DFT results

| compound | space group | case | observed | theory | remark | result |
|---|---|---|---|---|---|---|
| Nb1 Ti1 V1 W1 | F-43m | at 6 GPa | - | HSEsol+SOC | - | atomic volume 15.0 A^3/atom |
| Ag1 Cu1 Hf4 | P4/mmm | - | - | TPSS | doubtful: it includes the strain energy of another functional's geometry | ΔE_f -0.13 eV atom⁻¹ |
| ordered Mg0.5Cd0.5GeP2 | I-4 | - | - | r2SCAN meta-GGA | doubtful | electron effective mass 0.25 mₑ |
| K2GaScO4 | P2/m | - | - | DFT-LDA | - | computed direct band gap 3.366 eV |
| Y3CuAl3Sn2 | P-62m | - | - | r2SCAN meta-GGA | - | e-ph resistivity at 300 K (I ∥ ab) 28.42 uOhm cm; phonon-limited resistivity along the c axis at 300 K 34.55 uOhm cm; λ 0.345; mean free path of electrons at 300 K 7.311 nm |
| ordered ZnGe0.5Si0.5As2 | I-4 | - | - | r2SCAN meta-GGA | - | atomic volume 22.0 A^3/atom |
| B1 In1 P1 Sb1 | R3m | -1% uniaxial strain along [0001] | - | GGA-PBEsol | - | computed band-gap energy 0.45 eV |
| HfRuNiSi2 | I-4m2 | - | - | GGA-PBEsol | - | atomic volume 14.1 A^3/atom |
| ordered Ni2Sn0.5Si0.5O4 | F-43m | - | - | HSE06 hybrid DFT | - | minimum optical phonon frequency ω_min at the Γ point (imaginary modes negative) 151.4 cm^-1 |
| ordered AuSI0.75Br0.25 | P1 | - | - | PET-MAD-S 1.6+D3(BJ) (machine-learned potential) | - | Hill shear modulus 12.30 GPa; Young's modulus (Voigt–Reuss–Hill average) 31.22 GPa; highest Γ-point phonon frequency of the simulation cell 405.6 cm^-1; mixing energy relative to AuSBr and AuSI in the P-1 structure 0.267 meV/atom; isotropic Poisson ratio (VRH) 0.269; polycrystalline longitudinal elastic wave velocity v_l 2.389 km/s |
| As1 Cd1 Sb1 Sn1 | R3m | +3% uniaxial strain along [0001] | - | r2SCAN meta-GGA | without LO-TO splitting | highest-frequency Γ mode without LO–TO splitting 221 cm^-1 |
| Ag1 Pt1 Ti1 | I4mm | - | - | PET-OMat-S (machine-learned potential) | without LO-TO splitting | highest-frequency Γ mode without LO–TO splitting 230 cm^-1 |
| ordered SrSe1.5S1.5 | P1 | - | - | HSE06 hybrid DFT | - | computed band-gap energy 1.76 eV |
| Ca1 Cu1 La1 Zn1 | P3m1 | - | - | PET-OMat-S (machine-learned potential) | - | minimum optical phonon frequency ω_min at the Γ point (imaginary modes negative) 70.73 cm^-1 |
| YPd | Cmcm | - | - | HSE03 | - | atomic volume 22.5 A^3/atom |
| Ag2 Ge1 Ni1 S4 | I-4 | - | - | r2SCAN meta-GGA | - | ρ 4.775 g/cm3; mean nearest-neighbor separation 2.313 Å; lattice parameter along the a axis 5.701 Å; lattice parameter c 10.17 Å; average Ni-site bond length (4 nearest neighbors) 2.234 Å |
| CaLa2Te3 | P-3m1 | - | - | r²SCAN+SOC | - | ΔE_f -1.85 eV atom⁻¹ |
| Cl1 F1 Li1 | I4/mmm | - | - | B1WC | - | computed band-gap energy 2.66 eV |
| Ba1 O9 Sr2 W2 | R3m | - | - | M06-SX | doubtful: it includes the strain energy of another functional's geometry | mixing energy relative to Ba3W2O9 and Sr3W2O9 in the R-3m structure 3.562 meV/atom |
| Al2 La1 O6 Y1 | R-3 | - | - | GGA-PBEsol | - | hole effective mass (harmonic mean over directions) 1.497 mₑ; Hill shear modulus 67.41 GPa; Young's modulus (Voigt–Reuss–Hill average) 174.9 GPa; elastic constant C11 272.5 GPa; elastic constant C12 101.8 GPa |
| SnGe2Si2 | Imm2 | - | - | GGA-PBEsol | - | ΔE_f 0.08 eV atom⁻¹ |
| wurtzite ZnSe | P63mc | +2% biaxial strain in the (11-20) plane | unstrained ZnSe (wurtzite, P63mc): band gap 2.8 eV (300 K, direct) | WC | - | computed direct band gap 0.938 eV |
| Mg1 N1 Sc1 Zr2 | P4/mmm | - | - | GGA-PBEsol | - | intrinsic resistivity at 300 K 22.5 uOhm cm |
| ordered CdS0.5Se0.25Te0.25 | I-42m | - | - | PBE0 | - | computed band-gap energy 2.16 eV |
| Ag2 Ga1 Sr1 Zn1 | Imm2 | - | - | GGA-PBEsol | - | electronic DOS in a window of about ±0.2 eV centered on the Fermi energy 0.469 states/eV per atom; Hill shear modulus 9.42 GPa; Young's modulus (Voigt–Reuss–Hill average) 26.90 GPa; ħω_p (directional average) 5.283 eV; direction-averaged resistivity scaling figure of merit (ρ_0λ) 13.12 10⁻¹⁶ Ω m²; isotropic Poisson ratio (VRH) 0.428 |
| 2H-WSe2 | - | at 1.5 GPa | WSe2 (P63/mmc) at ambient pressure: smallest direct gap 1.62 eV (300 K, piezoreflectance) | rev-vdW-DF2 | - | computed direct band gap 1.548 eV |
| Hf2RuNi | P4/mmm | on the lattice of Hf2RuRh | - | r2SCAN meta-GGA | - | basal-plane ρλ 12.68 10⁻¹⁶ Ω m²; ρλ figure of merit for c-axis transport 8.074 10⁻¹⁶ Ω m² |
| Al4 Nb1 Sc1 | F-43m | - | - | HSE06 hybrid DFT | - | polycrystalline longitudinal elastic wave velocity v_l 7.962 km/s; transverse sound velocity v_t of the polycrystalline aggregate 5.017 km/s; Debye temperature derived from elastic moduli 643.6 K |
| In1 N1 Sc1 | R-3m | - | - | r2SCAN meta-GGA | - | atomic volume 19.6 A^3/atom |
| Al4 Ga1 N2 P3 | I-4m2 | -1.6% biaxial strain in the (001) plane | - | r2SCAN meta-GGA | - | lattice parameter along the a axis 3.522 Å; lattice parameter c 25.06 Å; ρ 3.190 g/cm3; mean nearest-neighbor separation 2.110 Å; distance from gallium to the closest atom in its first coordination shell 2.280 Å; maximum first-shell Ga–neighbour separation r_max 2.280 Å |
| Cl2 Rb1 | I4/mmm | - | - | B1WC | - | computed direct band gap 4.216 eV |
| SnPtSe4 | Imma | - | - | r2SCAN meta-GGA | - | hole effective mass (harmonic mean over directions) 0.544 mₑ; Hill shear modulus 25.90 GPa; Young's modulus (Voigt–Reuss–Hill average) 64.23 GPa; isotropic Poisson ratio (VRH) 0.240; polycrystalline longitudinal elastic wave velocity v_l 3.332 km/s |